| Crystal | Symmetry | System | experiment | Method | Remark | Result |
|---|---|---|---|---|---|---|
| RuTa2O7F | Cmmm | (310) surface | - | r²SCAN | - | surface energy 0.78 J/m2 |
| Ru₂Mo | Cmcm | - | - | r²SCAN | - | spin polarisation of the current, negative for the minority spin 0.00 %; lowest plasma frequency of any direction 4.67 eV; highest plasma frequency of any direction 6.66 eV; resistivity times mean free path 7.1 10⁻¹⁶ Ω m²; resistivity times mean free path, along the best axis 5.4 10⁻¹⁶ Ω m²; resistivity times mean free path, along the worst axis 9.8 10⁻¹⁶ Ω m² |
| In₄Se | I4/m | - | - | HSE06+D3 | - | volume 24.1 Å³/atom |
| delafossite RhCuO₂ | - | - | - | Boltzmann equation in r2SCAN+U | - | share of the lattice thermal conductivity that is tunnelling between modes at 300 K by the Boltzmann equation in r2SCAN+U 0.10 %; ratio of the best direction's lattice thermal conductivity to the worst's at 300 K by the Boltzmann equation in r2SCAN+U 1.14; lattice thermal conductivity in its worst direction at 300 K by the Boltzmann equation in r2SCAN+U 64.20 W/(m K); mean width of the phonons, as a share of their frequency, in r2SCAN+U at 300 K 0.6 %; mean lattice thermal conductivity in r2SCAN+U at 300 K 70.01 W/(m K) |
| TiY₄N₅ | I4/mmm | (112) facet | - | r²SCAN | - | surface energy 1.11 J/m2 |
| Zr₂Ca₃O₇ | Cmc2₁ | - | - | r²SCAN | - | lattice thermal conductivity along a at 300 K by the Boltzmann equation in r2SCAN 3.25 W/(m K); lattice thermal conductivity along b at 300 K by the Boltzmann equation in r2SCAN 3.82 W/(m K); lattice thermal conductivity along c at 300 K by the Boltzmann equation in r2SCAN 3.65 W/(m K); free path beyond which half of the heat is carried at 300 K by the Boltzmann equation in r2SCAN 34.3 nm; mean lattice thermal conductivity with one isotope of each element at 300 K by the Boltzmann equation in r2SCAN 3.58 W/(m K); share of the heat-carrying phonons' scattering that is by four-phonon collisions at 300 K by the Boltzmann equation in r2SCAN 10.9 % |
| AlV₂B₆ | P6/mmm | (30-32) facet | - | r²SCAN | - | surface energy 2.17 J/m2 |
| SrZrO3 | Pnma | - | volume 13.79 Å³/atom (diffraction) | PBE0 | - | volume 13.8 Å³/atom |
| Y₂AsTe | R-3m | - | - | r²SCAN | - | calculated band gap 0.00 eV |
| Rb₂SiAs₂ | Ibam | - | - | r²SCAN | - | lattice thermal conductivity along a at 300 K by the Boltzmann equation in r2SCAN 0.82 W/(m K); lattice thermal conductivity along b at 300 K by the Boltzmann equation in r2SCAN 0.67 W/(m K); lattice thermal conductivity along c at 300 K by the Boltzmann equation in r2SCAN 2.47 W/(m K); free path beyond which half of the heat is carried at 300 K by the Boltzmann equation in r2SCAN 16.6 nm; mean lattice thermal conductivity with one isotope of each element at 300 K by the Boltzmann equation in r2SCAN 1.33 W/(m K); share of the heat-carrying phonons' scattering that is by four-phonon collisions at 300 K by the Boltzmann equation in r2SCAN 9.8 % |
| orthorhombic Mo₉Se₁₁ | - | - | - | r²SCAN | the magnetic order is undecided | net magnetic moment 0.00 μB/atom |
| CdMg₃S₄ | Pmn2₁ | - | - | r²SCAN | - | volume 23.3 Å³/atom |
| kyawthuite (BiSbO4) | C2/c | - | - | r²SCAN | - | lattice thermal conductivity along a at 300 K by the Boltzmann equation in r2SCAN 8.41 W/(m K); lattice thermal conductivity along b at 300 K by the Boltzmann equation in r2SCAN 6.70 W/(m K); lattice thermal conductivity along c at 300 K by the Boltzmann equation in r2SCAN 9.43 W/(m K); free path beyond which half of the heat is carried at 300 K by the Boltzmann equation in r2SCAN 31.6 nm; mean lattice thermal conductivity with one isotope of each element at 300 K by the Boltzmann equation in r2SCAN 7.81 W/(m K); share of the heat-carrying phonons' scattering that is by four-phonon collisions at 300 K by the Boltzmann equation in r2SCAN 9.8 % |
| AlTiGe | Cmcm | (131) facet | - | r²SCAN | - | work function 4.19 eV |
| Tb₂SeS | I4₁/amd | - | - | r²SCAN | - | formation energy -2.16 eV/atom |
| PtGeTe | P213 | - | - | HSE | - | lattice thermal conductivity in its best direction at 300 K by the Boltzmann equation in HSE06 17.99 W/(m K) |
| cubic perovskite NbBaO₃ | - | (210) facet | - | r2SCAN+rVV10 | - | surface energy 1.71 J/m2 |
| Zr₂Sc₆O | P-3m1 | (10-11) facet | - | r²SCAN | - | surface energy 1.46 J/m2 |
| CaSr₄Ge₃ | I4/mcm | - | - | r2SCAN, from the Fermi surface | - | mean plasma frequency 0.46 eV |
| Sb5Se | Imm2 | - | - | r2SCAN+rVV10 | - | density 6.56 g/cm³; energy above competing phases 96 meV/atom; cohesive energy 2.76 eV/atom; states at Fermi level 0.50 per eV per atom |
| Mg₂BaO₃ | Immm | - | - | strained cells' levels (r2SCAN, without spin-orbit coupling) | - | electrons' deformation potential 2.1 eV |
| La₅As₄S | Immm | - | - | r²SCAN | - | bulk modulus 72 GPa |
| Co₃Mn₂Si | P-3m1 | - | - | r²SCAN | - | net magnetic moment 1.50 μB/atom |
| IrCs₂OCl₅ | Cmcm | gap: HSE06, wavelength: 589, thickness: 500 | - | r2SCAN with independent particles and HSE06's gap, where absorption reaches 1 per μm | - | photon energy at which absorption reaches 1 per μm 2.97 eV |